Simulation summary

GFN1-xTB (tight binding) gives Ga<sub>5</sub>P<sub>3</sub>AsSb [Cm] (remark: without LO-TO splitting) a highest zone-center phonon of 329 cm⁻¹.
GFN1-xTB (tight binding) gives Ge [P43212] a bulk modulus of 59 GPa. In the lab, it shows a bulk modulus of 76 GPa (Ge-III, st12, pressure derivative fixed at 5, compression).
DFT (PBE) gives Pb<sub>2</sub>TiSnO<sub>6</sub> [Pmm2] (+1% (001) biaxial strain, out-of-plane dimension fixed) a calculated band gap of 1.8 eV.
rigid-ion Morse (force field) predicts that titanium orthosilicate [P-6m2] (under uniaxial strain of +3% in the [1-100] direction) has an energy relative to the unstrained cell of 5.515 meV/atom and a uniaxial stress, positive in tension of 3.025 GPa.
DFT (r2SCAN) gives LiCl [P63mc] a calculated band gap of 6.7 eV. Measurements on LiCl (NaCl structure, Fm-3m) find a band gap of 9.4 eV.
PBE+U gives LiPbCrF6 [P-31c] a lattice constant a of 5.300 Å and a lattice constant c of 10.62 Å.
DFT (PBE) gives SrFe<sub>2</sub>P<sub>2</sub> [I4/mmm] a calculated band gap of 0.0 eV. In experiments on it, the band gap is 0 eV (a metal, no gap).
DFT (r2SCAN) gives open-framework silicon (Si24) a transverse speed of sound in a polycrystal of 4.953 km/s and an elastic Debye temperature of 586.9 K. Measurements on Si (diamond, Fd-3m) find a transverse speed of sound of 5845 m/s (298 K) and a Debye temperature of 658 K (below 4 K).
PET-OMat-S (machine-learned potential) predicts that moissanite-6H (silicon carbide) (P63mc before relaxation) has an energy relative to the P3m1 structure of 1.29 meV/atom.
DFT (PBEsol) predicts that an atomically thin sheet of titanium diselenide has a lattice constant a of 3.461 Å, a mean distance to the nearest neighbour of 2.534 Å and a height between the outermost atoms of 3.116 Å.
PET-OMat-S (machine-learned potential) gives Fe2AsBr [R-3m] a volume of 18 Å³ per atom.
DFT (r2SCAN) predicts that AlGaN<sub>2</sub> [Pmc2<sub>1</sub>] has a calculated smallest direct gap of 3.559 eV.
DFT (r2SCAN) gives GaAlAsSb [R3m] a calculated band gap of 0.8 eV.
DFT (PBE) predicts that Lu<sub>2</sub>IrCoC<sub>2</sub> [Pmmm] has a density of states within about 0.2 eV of the Fermi level of 0.502 states/eV per atom.
DFT (PBE) predicts that Ba<sub>3</sub>PBi [P-6m2] has a calculated smallest direct gap of 0.522 eV.
r2SCAN+D3(BJ)-ATM predicts that Ba2BiNbO6 [P4/mmm] (at 7.5 GPa) has a density of states within about 0.2 eV of the Fermi level of 0.130 states/eV per atom.
DFT (PBEsol) predicts that murashkoite (iron monophosphide) (shear strain of +1.5% between the [100] and [001] directions) has a mean distance to the nearest neighbour of 2.208 Å, a shortest distance from P to its first shell of neighbours of 2.193 Å and a longest distance from P to its first shell of neighbours of 2.580 Å.
MACE-MPA-0 (machine-learned potential) gives Ru<sub>6</sub>PdNiSi<sub>4</sub> [Pm] (-0.75% equibiaxial strain in (001)) a volume of 13 Å³ per atom.
DFT (PBEsol) predicts that TiMoN<sub>2</sub> [P6<sub>3</sub>/mmc] (-2% equibiaxial strain in (0001)) has a density of states within about 0.2 eV of the Fermi level of 0.329 states/eV per atom.
SevenNet-l3i5 (machine-learned potential) predicts that CoIrGe<sub>2</sub>Si<sub>2</sub> [R-3m] has a volume of 15 Å³ per atom.
PET-OMat-S (machine-learned potential) predicts that half-Heusler TmNiSb has a volume of 21 Å³ per atom. In the lab, it shows a volume of 20.26 Å³/atom (diffraction).
PBE+D3(BJ) gives TiSnS<sub>4</sub> [P3m1] (external pressure of 1.5 GPa) (remark: doubtful: the gap is so narrow that the bands may be inverted) a hole mass (harmonic mean over directions) of 0.609 m_e.
DFT (PBE) predicts that GaAl<sub>6</sub>BP<sub>8</sub> [P-42m] has an electron effective mass of 0.23 electron masses.
rigid-ion Morse (force field) gives Mg<sub>5</sub>Zn<sub>2</sub>O<sub>7</sub> [I4/mmm] (uniaxially strained by +2.4% along [001], zero transverse strain) an energy relative to the unstrained cell of 4.552 meV/atom and a uniaxial stress, positive in tension of 6.118 GPa.
DFT-LDA predicts that GeBi<sub>2</sub>Te<sub>4</sub> [R-3m] has a formation energy of 0.0 eV per atom. Measurements on it find a formation enthalpy of -114 kJ/mol.
DFT (PBEsol) gives B2 iron monoaluminide (+1% equibiaxial strain in (001)) a density of states within about 0.2 eV of the Fermi level of 1.138 states/eV per atom, a mean Fermi velocity of 2.970 10⁵ m/s, a spin polarisation near the Fermi level of -76.96 % and a largest spin moment on one atom of 0.774 μB. In experiments on unstrained FeAl (Pm-3m), the ordered moment is 0 μB (for Fe).
DFT (PBE) predicts that Li3PTe4 [I-42m] has a formation energy of -0.5 eV per atom.
DFT (PBE) predicts that Ba<sub>2</sub>SrSn<sub>3</sub>O<sub>9</sub> [P-3m1] (remark: doubtful) has a hole mass (harmonic mean over directions) of 0.996 m_e.
optB88-vdW gives FeI<sub>3</sub>O<sub>9</sub> [P6<sub>3</sub>] (remark: not the ground state; doubtful) a largest spin moment on one atom of 3.920 μB. In the lab, it shows an ordered moment of 4.08 μB (for Fe, 1.6 K, neutron powder diffraction).
DFT (PBE) predicts that Sn<sub>2</sub>GeSi [Pmm2] (-1% equibiaxial strain in (001)) has an energy relative to the unstrained cell of 1.622 meV/atom and a mean in-plane stress, positive in tension of -0.899 GPa.
DFT-LDA predicts that GaAlO<sub>3</sub> [R32] (+1.5% (0001) biaxial strain, out-of-plane dimension fixed) has an energy relative to the unstrained cell of 8.073 meV/atom and a mean in-plane stress, positive in tension of 9.230 GPa.
EAM (force field) predicts that CoPd3 [P4/mmm] (at 4 GPa) has a volume of 14 Å³ per atom.